Calculated properties

HfTiNbSn in P4mm, No. 99; PET-OMat-S (machine-learned potential); bulk modulus: 118 GPa
AlIr2Sn2 in P-3m1; DFT (PBEsol); bulk modulus: 161 GPa
Ba2Ag2Bi2Se5S in Pm, No. 6; DFT (PBEsol); bulk modulus: 42 GPa
Sr5Bi2O2 in P4/mmm, No. 123; MACE-MPA-0 (machine-learned potential); bulk modulus: 43 GPa
CsTlIn2I4 in P2/m, No. 10; DFT (PBEsol); bulk modulus: 16 GPa
AlCoIrNi in Pmmm, No. 47; HISS (remark: doubtful: it relaxed to a cell whose proportions differ from the given one's by over 8%); bulk modulus: 178 GPa
NbTa3Si2 in Fmm2, No. 42; DFT (PBEsol); bulk modulus: 222 GPa
MgSe (magnesium selenide) in R3m, No. 160; r2SCAN meta-GGA; bulk modulus: 50 GPa [measured: MgSe (Fm-3m): bulk modulus = 62.8 GPa (powder, energy-dispersive X-ray diffraction under pressure)]
GeSi5 in Cmc21; DFT (PBEsol); bulk modulus: 78 GPa
LaNiRuGe2 in I-4m2, No. 119; HSE06 hybrid DFT; bulk modulus: 123 GPa
Fe2CoPd3 in P2/m, No. 10; EAM (force field); bulk modulus: 183 GPa
MgTiN2 in R-3m; DFT (PBEsol); bulk modulus: 214 GPa